formula, symmetry, method, cell volume per atom [Å³/atom], experiment
B-site ordered inverse spinel NiFe2O4, #91, r2SCAN+U, 10.4, -
Ag2 Cu1 F8 Y1, #2, DFT-r2SCAN, 13.5, -
Ce1 Cl8 Cu1 Rb2, #2, r2SCAN+U+rVV10, 30.2, -
Li2 O6 Pa1 Ta1, #14, DFT-r2SCAN, 11.9, -
As1 Ni1 Zr2, #11, DFT-r2SCAN, 17.6, -
Ga1 Sn2 Y1, #123, DFT-r2SCAN, 23.7, -
Pt3 Rb2 S4, #69, r2SCAN+rVV10, 24.4, volume 25.59 Å³/atom (diffraction)
Ag1 O6 Pb1 Se2, #15, DFT-r2SCAN, 16.4, -
Bi4 Pd3 Pt1, #8, DFT-r2SCAN, 21.5, -
Pd2 Y1 Zn4, #136, DFT-r2SCAN, 16.6, -
AgNb6Se8, P-3, DFT-r2SCAN, 20.2, -
C10 La4 Y1, #69, DFT-r2SCAN, 16.5, -
La3 Ni8 Zn1, #160, DFT-r2SCAN, 15.2, -
Ac1 K1 O3 Rh1, #12, DFT-r2SCAN, 16.8, -
Ni8PtB2, C2/m, DFT-r2SCAN, 10.2, -
Ni4Rh, I4/mmm, DFT-r2SCAN, 11.3, -
Al1 Sr2 Te5 Y1, #36, r2SCAN+rVV10, 33.1, -
Nb1 Pt2, #71, DFT-r2SCAN, 15.8, volume 15.60 Å³/atom (diffraction)
Bi2 Cd1 O2 Se2, #137, DFT-r2SCAN, 20.9, -
BaMn3Fe3O11, Cmcm, r2SCAN+U, 10.8, -
As1 In1 Pt5, #123, DFT-r2SCAN, 16.4, -
RbCu2CrS4, Ama2, DFT-r2SCAN, 22.8, -
F8 Np1 Sn2, #12, r2SCAN+rVV10, 14.2, -
Cs2 Cu1 Nb1 S4, #70, r2SCAN+rVV10, 30.1, -